Compound & Symmetry & Case & experiment & Method & Result \\
\hline
Co$_{4}$Mn$_{3}$Ge & I4/mmm, #139 & - & - & r²SCAN & atomic volume 11.5 Å^3/atom \\
Mo2Ni3Si & P63/mmc & - & - & r²SCAN & shear modulus G 141 GPa; Young's modulus 359 GPa \\
GaZn$_{2}$AgS$_{4}$(110) slab & Pmn2$_{1}$, #31 & - & - & r²SCAN & surface energy per unit area 0.37 J/m2 \\
barium sulphate & I4$_{1}$/amd, #141 & - & BaSO4 (Pnma): cohesive energy = 2929 kJ/mol (298 K, standard enthalpy of atomisation) & AFQMC on cohesion (with the RPA's size correction) & auxiliary-field QMC cohesive energy E$_{coh}$ 5.08 eV atom⁻¹; relative correlation contribution to the cohesive energy 40.9 % \\
GaV$_{4}$C$_{2}$ & P6$_{3}$/mmc, #194 & - & - & r²SCAN & E$_{f}$ -0.58 eV atom⁻¹ \\
V$_{7}$O$_{13}$ & P1, #1 & - & - & r²SCAN+U & maximum atomic magnetic moment μ$_{max}$ 1.38 μB; magnetisation μ$_{0M}$ 0.52 T \\
FeTiO3 & P-1 & - & FeTiO3 (R-3): volume = 10.53 Å³/atom (diffraction) & r²SCAN+U & atomic volume 10.6 Å^3/atom \\
Cu2NiSiO5 & C2/m & - & - & r²SCAN+U & shear modulus G 50 GPa; Young's modulus 132 GPa \\
stannous tungstate & Pnna, #52 & - & SnWO4 (phase not stated): formation enthalpy = -1163 kJ/mol, or -2.009 eV/atom (298 K) & r²SCAN & E$_{f}$ -2.02 eV atom⁻¹ \\
VBa$_{2}$O$_{4}$ & P2$_{1}$/c, #14 & - & - & r²SCAN & shear modulus G 33 GPa; Young's modulus 85 GPa \\
TaGe(110) slab & P2$_{1}$3, #198 & - & - & r²SCAN & surface energy per unit area 1.84 J/m2 \\
Y2SeS2 & Immm & (011) surface & - & r²SCAN & surface energy per unit area 0.44 J/m2 \\